At the DFT-PBE level, NaLiNb2O6 (R3) (+4.5% shear strain between [0001] and [11-20]) (remark: doubtful) shows a hole eff. mass (directional harmonic avg.) of 2.485 m0.
According to DFT-r2SCAN, tetragonal RbCdScN2 (#115) has a hole eff. mass (directional harmonic avg.) of 1.638 m0.
At the DFT-PBEsol level, trigonal GaAlN2 (#156) (+2.4% (0001) biaxial strain) shows a hole eff. mass (directional harmonic avg.) of 0.557 m0, a strain energy of 16.27 meV/atom and a mean in-plane stress (negative in compression) of 9.703 GPa.
According to DFT-r2SCAN, RbCuTiN2 (P-4m2) (-3% uniaxial strain along [100]) has a hole eff. mass (directional harmonic avg.) of 1.343 m0, a strain energy of 7.308 meV/atom and a uniaxial stress σ (positive in tension) of -4.595 GPa.
In experiments on unstrained MnTiO3 (R-3), the ordered moment is 4.529 μB (for Mn, 5 K, neutron powder diffraction). At the DFT-PBEsol level, pyrophanite (MnTiO3) (-1.5% (0001) biaxial strain) shows a hole eff. mass (directional harmonic avg.) of 1.968 m0, a maximum local spin moment of 4.106 Bohr magnetons, a strain energy of 5.522 meV/atom and a mean in-plane stress (negative in compression) of -5.255 GPa.
At the rev-vdW-DF2 level, trigonal Mo4S5Se3 (#156) (-2% (0001) biaxial strain) shows a hole eff. mass (directional harmonic avg.) of 1.839 m0, a strain energy of 12.59 meV/atom and a mean in-plane stress (negative in compression) of -5.359 GPa.
According to DFT (LDA), rhombohedral MgZnGe2O6 (#146) has a hole eff. mass (directional harmonic avg.) of 2.092 m0.
At the DFT-PBE level, a nanosheet of Bi2Te2Se (both in-plane lattice constants changed by +1.6%) shows a hole eff. mass (directional harmonic avg.) of 0.579 m0.